Q: What does PBEsol give for GaScAl2N4 (I-4m2)?
A: The theoretical E_g^dir is 1.908 eV.

Task: estimate the rVV10 result for B4 MgSe (-2.25% uniaxial strain along [11-20]).
Answer: theoretical E_g^dir 2.498 eV
When unstrained MgSe (zincblende, F-43m) is measured, the band gap is 4.0 eV.

Task: estimate the B1WC result for C8H7ClO2Ru (P-1).
Answer: theoretical E_g^dir 3.986 eV

Q: What does GW (G0W0@HSE06) give for CaAl2S4 (I422)?
A: The theoretical E_g^dir is 5.732 eV.
As measured, CaAl2S4 (Fddd) has a band gap of 4.63 eV (single crystal, 300 K, optical energy gap).

Q: What does vdW-DF-cx give for La2AsPO8 (I-4) (+2% uniaxial strain along [100])?
A: The theoretical E_g^dir is 4.311 eV.

Task: estimate the optB88-vdW result for IrInF6 (R-3m).
Answer: theoretical E_g^dir 1.729 eV

Q: What does r2SCAN+D3(BJ) give for Bi2Te3 (P-3m1) (+1% biaxial strain in the (0001) plane)?
A: The theoretical E_g^dir is 0.808 eV.
Measurements on unstrained Bi2Te3 (R-3m) find a smallest direct gap of 0.18 eV.

Q: What does HSE06 give for AgH (P63mc)?
A: The theoretical E_g^dir is 2.855 eV.

Q: What does vdW-DF2 give for Hf2SnGeO8 (I-4m2) (+0.75% shear strain between [110] and [001])?
A: The theoretical E_g^dir is 3.288 eV.

Task: estimate the LDA result for HgF (I4/mmm).
Answer: theoretical E_g^dir 2.566 eV

Q: What does GW (G0W0@PBEsol) give for GeSi7 (Cm)?
A: The theoretical E_g^dir is 1.317 eV.

Q: What does HSE06 give for Mg2BeZn2Te5 (I-4m2) (-2.4% uniaxial strain along [110]) (remark: doubtful: the cell may not be fully relaxed)?
A: The theoretical E_g^dir is 2.720 eV, the strain energy is 2.094 meV atom⁻¹ and the longitudinal stress in uniaxial tension (+) or compression (−) is -1.015 GPa.

Task: estimate the vdW-DF2 result for Rb2AgNbO4 (I-42m) (on the lattice of Rb2KNbO4).
Answer: theoretical E_g^dir 1.900 eV

Task: estimate the HSE06 result for In8Al2AsPSb8 (C222).
Answer: theoretical E_g^dir 0.541 eV

Task: estimate the HSE06+D3(BJ) result for C6H3Cl2NO2 (P21/m) (at 6 GPa).
Answer: theoretical E_g^dir 3.041 eV

Task: estimate the DD-PBE0 result for BaHSeI (P63mc).
Answer: theoretical E_g^dir 5.328 eV